{"compound": "TiVCN", "space_group": "P3m1, no. 156", "method": "PBE", "cell volume per atom [Å3/atom]": 9.4}
{"compound": "hexagonal close-packed strontium", "observed": "Sr (Fm-3m): volume = 56.32 Å³/atom (diffraction)", "method": "AM05", "cell volume per atom [Å3/atom]": 53.9}
{"compound": "Mo3Cu", "space_group": "Pm-3m, no. 221", "method": "r2SCAN", "cell volume per atom [Å3/atom]": 14.5}
{"compound": "hcp Sc", "space_group": "P63/mmc", "system": "at 4.5 GPa", "observed": "Sc (P63/mmc) at ambient pressure: volume = 25.00 Å³/atom (diffraction)", "method": "PBEsol", "cell volume per atom [Å3/atom]": 22.1}
{"compound": "fcc copper", "system": "pressurized to 4 GPa", "observed": "Cu (Fm-3m) at ambient pressure: volume = 11.81 Å³/atom (diffraction)", "method": "GFN1-xTB (tight binding)", "cell volume per atom [Å3/atom]": 13.3}
{"compound": "Al3S2", "space_group": "R32, no. 155", "method": "PBE", "cell volume per atom [Å3/atom]": 24.9}
{"compound": "TiMo", "space_group": "Pm-3m, no. 221", "method": "rev-vdW-DF2", "cell volume per atom [Å3/atom]": 15.5}
{"compound": "B1 indium nitride", "observed": "InN (P63mc): volume = 15.39 Å³/atom (diffraction)", "method": "LDA", "cell volume per atom [Å3/atom]": 12.4}
{"compound": "rock-salt rubidium bromide", "space_group": "Fm-3m, no. 225", "observed": "volume = 40.65 Å³/atom (diffraction)", "method": "PBE", "cell volume per atom [Å3/atom]": 43.2}
{"compound": "CaMo2As2", "space_group": "I4/mmm, no. 139", "method": "LDA", "cell volume per atom [Å3/atom]": 19.0}
{"compound": "Cs2GeF6 (cesium hexafluorogermanate)", "space_group": "Fm-3m, no. 225", "observed": "volume = 20.18 Å³/atom (diffraction)", "method": "r2SCAN", "cell volume per atom [Å3/atom]": 20.0}
{"compound": "ZrTa2C3", "space_group": "P-3m1, no. 164", "method": "r2SCAN", "cell volume per atom [Å3/atom]": 11.7}
{"compound": "ordered Cd0.5Zn0.5Se", "space_group": "P-4m2, no. 115", "system": "pressurized to 2 GPa", "method": "PET-OMat-S (machine-learned potential)", "cell volume per atom [Å3/atom]": 25.7}
{"compound": "chalcopyrite lithium gallium telluride", "method": "PBEsol", "cell volume per atom [Å3/atom]": 29.4}
{"compound": "delta-titanium nitride", "observed": "volume = 9.49 Å³/atom (diffraction)", "method": "PBE", "cell volume per atom [Å3/atom]": 9.7}
{"compound": "face-centered cubic silver", "observed": "volume = 17.05 Å³/atom (293 K, diffraction)", "method": "PBE", "cell volume per atom [Å3/atom]": 17.8}